Simulation summary

compound	space group	functional	atomic volume [Å³ per atom]	expt.
Al3CuNiPt	P4mm	DFT-PBEsol	13.1	-
InZn2AgSe4	Fmm2	DFT-PBEsol	24.7	-
Sn5GeC6	P31m	DFT-PBEsol	15.2	-
monoclinic Ga2Se3	-	PET-OMat-S (machine-learned potential)	26.2	volume 24.56 Å³/atom (diffraction)